Au2In3 [P-3m1]; HSE06 hybrid DFT; K0: 61 GPa
rhombohedral Ga4InPAs4 [No. 160]; DFT (PBEsol); K0: 67 GPa
tetragonal HgAgRbSe2 [No. 119]; DFT (PBEsol); K0: 28 GPa
rock-salt niobium carbide [No. 225]; r2SCAN meta-GGA; K0: 313 GPa [expt.: bulk modulus = 300 GPa (room-temperature experiment of Brown et al. 1966)]
monoclinic Zn6HgCdTeSe7 [No. 8]; Stillinger-Weber (force field); K0: 66 GPa
orthorhombic CdZn5Hg6Se4Te8 [No. 42]; PET-MAD-S 1.6 (machine-learned potential); K0: 46 GPa
tetragonal Zr4ScN4 [No. 87]; DFT (PBEsol); K0: 209 GPa
trigonal IrLiRb2H6 [No. 164]; DFT (PBEsol); K0: 17 GPa
tetragonal Co2IrHf2 [No. 127]; DFT (PBEsol); K0: 203 GPa
PdPtAg2O4 [P2/m]; r2SCAN meta-GGA; K0: 139 GPa
monoclinic Mg2SeBr2 [No. 12]; rVV10; K0: 29 GPa
LaTiSb2 [P4/nmm]; PET-MAD-S 1.6 (machine-learned potential); K0: 66 GPa